Computed values

Compound; Space group; System; Theory; Remark; Result; experimental value
TaNbRu2; P2/m; (100) surface, 4.5 Å film; DFT-r2SCAN; -; DOS within ~0.2 eV of E_F 0.751 states/eV per atom; -
Ru₃NbTa₂; P4/mmm, no. 123; neutral tantalum vacancy, 24-atom cell, from the pure elements; PW91; doubtful: it includes the strain energy of another functional's geometry; E_form 1.29 eV; -
Na3LiSb2Nb2O12; R3; -; MACE-MPA-0 (machine-learned potential); -; "second-order elastic constant C44 71.68 GPa; Γ-point frequency of the computational cell's topmost phonon branch 830.3 1/cm"; -
(11-20)-oriented NbTaAsP surface; P3m1, no. 156; 6.7 Å film; DFT-PBE; -; "average nearest-neighbor distance 2.506 Å; vertical distance between the film's topmost and bottommost nuclei 5.655 Å; minimum atomic pair distance r_min 2.456 Å"; -
orthorhombic germanium(II) sulfide; -; -; DFT (LDA); -; harmonic average of the effective mass of holes over crystal directions 0.424 m0; hole mass = 1.59 m_e (orthorhombic layered, along b, 77 K, ARPES)
ordered Sn₀.₂Si₀.₈C; R3m, no. 160; -; PBE0+D3(BJ); -; "calculated widest gap in the density of states around E_F 2.557 eV; calculated energy gap between occupied and unoccupied states 2.557 eV"; -
Mo₃WSe₃Te₅; P3m1, no. 156; substitutional bismuth impurity at the tellurium site (site 1 of 5), 1 in 15; optB88-vdW; -; substitution energy E_sub 1.47 eV; -
CuCaP; P6₃/mmc, no. 194; neutral calcium vacancy, 24-atom cell; DFT-r2SCAN; -; "average displacement of first-nearest-neighbor atoms away from the defect site -0.019 Å; maximum change in position of a host atom 0.076 Å"; -